tin disulfide (SnS2), 2D slab, double layer, interlayer rotation 180°, S–S eclipsed across the interface by r2SCAN+D3(BJ) → electron affinity (EA) 5.22 eV
ordered In0.5Ga0.5Se, 2D slab, bilayer, one layer rotated by 180°, Se directly above Ga by r2SCAN+D3(BJ) (remark: doubtful) → valence band maximum below the vacuum level 5.60 eV
In6AsPSb4 [P3m1, #156], SL with (m, n) = (1, 1) by PET-OMAD-S (machine-learned potential) → shear modulus (VRH average) 21.41 GPa, Young's modulus E in the Hill approximation 55.56 GPa, elastic stiffness c11 77.93 GPa, elastic stiffness c12 30.60 GPa, elastic stiffness c13 27.39 GPa, elastic stiffness c33 85.05 GPa
In2TeSe, sheet, two layers, parallel, Se over a hollow by DFT (r2SCAN) → computed E_g^dir 1.248 eV
NbWSe4 [P-6m2] by GFN1-xTB (tight binding) → density of states N(E) averaged over approximately E_F ± 0.4 eV 0.548 states/eV per atom
ordered Cd0.75Zn0.25S0.5Te0.25Se0.25 [Pm, #6], SL with (m, n) = (2, 2) by PET-MAD-S 1.6 (machine-learned potential) → ΔH_f -0.75 eV per atom
ordered ZnS0.5Te0.25Se0.25 [P-4m2, #115], SL with (m, n) = (1, 1) by Stillinger-Weber (force field) → volume 23.0 Å3/atom
ordered InP0.5Sb0.25As0.25 [Pmm2, #25], SL with (m, n) = (1, 1) by DFT (PBEsol) → volume 28.3 Å3/atom
ordered Na2Si0.5Ge0.5O3 [Cm, #8], SL with (m, n) = (1, 1) by MACE-MPA-0 (machine-learned potential) → bulk modulus B_0 58 GPa
VTeSe, 2D slab, 180°-twisted bilayer with Se in the hollow position by vdW-DF (remark: doubtful) → E_vac − E_F 4.81 eV
La2Y2SbBi3 [P4/mmm, #123], SL with (m, n) = (1, 1) by PET-OMAD-S+D3(BJ) (machine-learned potential) → bulk modulus B_0 50 GPa
ordered LiAlPI0.5Br0.5 [P3m1, #156], SL with (m, n) = (1, 1) by DFT (PBEsol) → volume 25.1 Å3/atom
ordered GaAlSe1.5S1.5 [P1, #1], SL with (m, n) = (2, 2) by PET-OMat-S (machine-learned potential) → volume 24.5 Å3/atom
MnP-type palladium monosilicide [Pnma, #62] by rSCAN → computed band gap 0.00 eV; vs observed: band gap = 0 eV (B31, a metal, no gap)
scandium aluminate (ScAlO3) [Pm-3m, #221] by DFT (PBEsol) → ΔH_f -2.99 eV per atom
hexagonal-diamond Ge [P63/mmc] by DFT (PBEsol) → a-axis length 4.008 Å, lattice parameter c 6.601 Å, calculated density 5.255 g/cc, ⟨d_NN⟩ 2.458 Å, average bond length from Ge to its 4 closest atoms 2.461 Å; vs observed: Ge (Fd-3m): density = 5.3 g/cm³ (grey-white form); Ge (P63/mmc): a = 3.986, c = 6.577 Å (nanostructure, synchrotron X-ray diffraction)